formula, symmetry, system, observed, theory, remark, result
carbonyl sulphide (COS), "R3m, #160", P = 8 GPa, -, MACE-MPA-0+D3(BJ) (machine-learned potential), -, atomic volume 16.2 Å^3/atom
C10H14O4Pt, P-1, at 3 GPa, -, mBJ, -, mh* (harmonic average over directions) 1.820 m₀
SrCaPd2Al6, Amm2, -, -, r2SCAN+rVV10, -, DOS within ~0.2 eV of EF 0.386 states/eV per atom
CoPdSi4, "P4/mmm, #123", -, -, PET-OMat-S (machine-learned potential), without LO-TO splitting, highest Γ-point phonon frequency 365 cm-1
elemental nitrogen (N), "P63/mmc, #194", "+2% (0001) biaxial strain, out-of-plane dimension fixed", -, TASK, doubtful: the differences between the cells may be largely numerical noise or rounding, average electron effective mass 2.73 m₀
zinc(II) sulfide (ZnS), "Cmcm, #63", -, "ZnS (16-layer polytype, P63mc): volume 19.78 Å³/atom (diffraction)", vdW-DF-C09, -, atomic volume 17.9 Å^3/atom
C6H2B2Cl2O4, P-1, at 1 GPa, -, r2SCAN+D3(BJ), doubtful: two programs disagree under rVV10, volume change -7.106 %
Cu3Au-type PdCu3, -, -, -, EAM (force field), -, modulus of rigidity (Hill average) 31.62 GPa; Young's modulus (Voigt–Reuss–Hill average) 87.39 GPa; c11 140.6 GPa; c12 114.7 GPa; c44 56.52 GPa; polycrystalline Poisson's ratio ν (Hill average) 0.382